Computed values

Zr3N4 in Fd-3m; DFT-r2SCAN; volume: 13.6 Å³/atom; vs experiment: Zr3N4 (I-43d): volume 10.94 Å³/atom (diffraction)
In3AlB2N6 in Amm2; rev-vdW-DF2; volume: 13.5 Å³/atom
trigonal Al$_2$PAs in P3m1, uniaxial strain ε = +1% along [11$\bar{2}$0]; PET-OMat-S (machine-learned potential); volume: 22.3 Å³/atom
B2NAs in P3m1; DFT (LDA); volume: 9.4 Å³/atom